Simulation summary

β-lithium nitride in P6₃/mmc
functional: PBEsol+D3(BJ)
remark: without LO-TO splitting
maximum zone-center phonon frequency (no LO-TO splitting): 656 cm^-1

L12 LuAl3 in Pm-3m, +2% biaxial strain in the (001) plane
functional: PBE
remark: without LO-TO splitting
maximum zone-center phonon frequency (no LO-TO splitting): 271 cm^-1

B2 RuAl in Pm-3m, +2.4% biaxial strain in the (001) plane, other dimensions held
functional: PBEsol
remark: without LO-TO splitting
maximum zone-center phonon frequency (no LO-TO splitting): 295 cm^-1

TaSe2, sheet, on the lattice of TaS2
functional: PET-OMAD-S (machine-learned potential)
remark: without LO-TO splitting
maximum zone-center phonon frequency (no LO-TO splitting): 284 cm^-1

HfRuTi₂O₈ in P422
functional: PET-OMat-S (machine-learned potential)
remark: without LO-TO splitting
maximum zone-center phonon frequency (no LO-TO splitting): 694 cm^-1

Bi3Sb in R3m, +1.5% biaxial strain in the (0001) plane
functional: PBEsol+D3(BJ)
remark: without LO-TO splitting
maximum zone-center phonon frequency (no LO-TO splitting): 129 cm^-1

Ni₂BiSb in P6̄m2
functional: SevenNet-0 (machine-learned potential)
remark: without LO-TO splitting
maximum zone-center phonon frequency (no LO-TO splitting): 203 cm^-1

ZrMo₂IrSi₄ in Pm
functional: PET-OMat-S (machine-learned potential)
remark: without LO-TO splitting
maximum zone-center phonon frequency (no LO-TO splitting): 449 cm^-1

corundum-type rhodium(III) oxide, +1.6% biaxial strain parallel to (0001), zero out-of-plane strain
functional: SevenNet-0+D3(BJ) (machine-learned potential)
remark: without LO-TO splitting
maximum zone-center phonon frequency (no LO-TO splitting): 487 cm^-1

HgZnSSe in R3m, uniaxially strained by -3.6% along [0001], zero transverse strain
functional: PET-OMAD-S (machine-learned potential)
remark: without LO-TO splitting
maximum zone-center phonon frequency (no LO-TO splitting): 287 cm^-1

In4SbAs3 in P-43m
functional: MACE-MPA-0 (machine-learned potential)
remark: without LO-TO splitting
maximum zone-center phonon frequency (no LO-TO splitting): 198 cm^-1

MoSeTe in P6̄m2
functional: r2SCAN+rVV10
remark: without LO-TO splitting
maximum zone-center phonon frequency (no LO-TO splitting): 341 cm^-1

BiIn₂GaO₆ in R3
functional: MACE-MPA-0+D3(BJ) (machine-learned potential)
remark: without LO-TO splitting
maximum zone-center phonon frequency (no LO-TO splitting): 595 cm^-1

rock-salt titanium nitride, -1.5% isotropic strain within the (110) plane
functional: GFN1-xTB (tight binding)
remark: without LO-TO splitting
maximum zone-center phonon frequency (no LO-TO splitting): 323 cm^-1

GeSi3 in P3m1
functional: PBE
remark: without LO-TO splitting
maximum zone-center phonon frequency (no LO-TO splitting): 481 cm^-1
observed: Si0.75Ge0.25 (diamond-type random alloy, Fd-3m): highest zone-centre phonon 502 cm⁻¹ (film, 300 K, Raman scattering)

WMoS₂Se₂, isolated sheet
functional: PBEsol
remark: without LO-TO splitting
maximum zone-center phonon frequency (no LO-TO splitting): 411 cm^-1